Calculated properties

Crystal  Symmetry  Case  Method  Average volume per atom [Å^3/atom]  observed
In3GaTe2Se2  P3m1  -0.5% uniaxial strain along [1-100]  DFT (LDA)  30.3  -
Al5P4As  #160  -  DFT-PBE  21.4  -
CuCdZn2O4  Pm  -  optB88-vdW  12.8  -
SnGe2O6  #21  -  MACE-MPA-0 (machine-learned potential)  18.7  -
NaTl-type LiCd  #227  -  DFT (LDA)  16.9  -
Pb3MnNb2O9  #8  -  PBE+U  14.8  -
Na2Be3S4  #187  -1.2% (0001) biaxial strain  DFT-PBE  19.9  -
In2AlPAs2  #119  -  PBE+D3(BJ)  25.5  -
SrMn2O4  C2/c  -  DFT-PBE  13.5  -
CuIn2Sn2  C2/c  -3% uniaxial strain along [010]  MACE-MPA-0 (machine-learned potential)  23.9  -
γ-CuTi-type TiAg  -  -  DFT-PBEsol  16.6  TiAg (P4/mmm): volume = 17.17 Å³/atom (diffraction)
L10 PdZn  -  +0.8% uniaxial strain parallel to [001]  DFT-PBEsol  13.7  unstrained PdZn (P4/mmm): volume = 14.06 Å³/atom (diffraction)
beta-Sn3N4  -  -  DFT-PBE  17.4  -
Na4VO4  #82  -  PET-OMat-S (machine-learned potential)  18.0  -
Cu2CdSnO4  P-3m1  -0.8% biaxial strain in the (11-20) plane  DFT (LDA)  13.9  -
NiPtAg2Cu4  #123  +2.4% (001) biaxial strain  DFT-PBEsol  13.2  -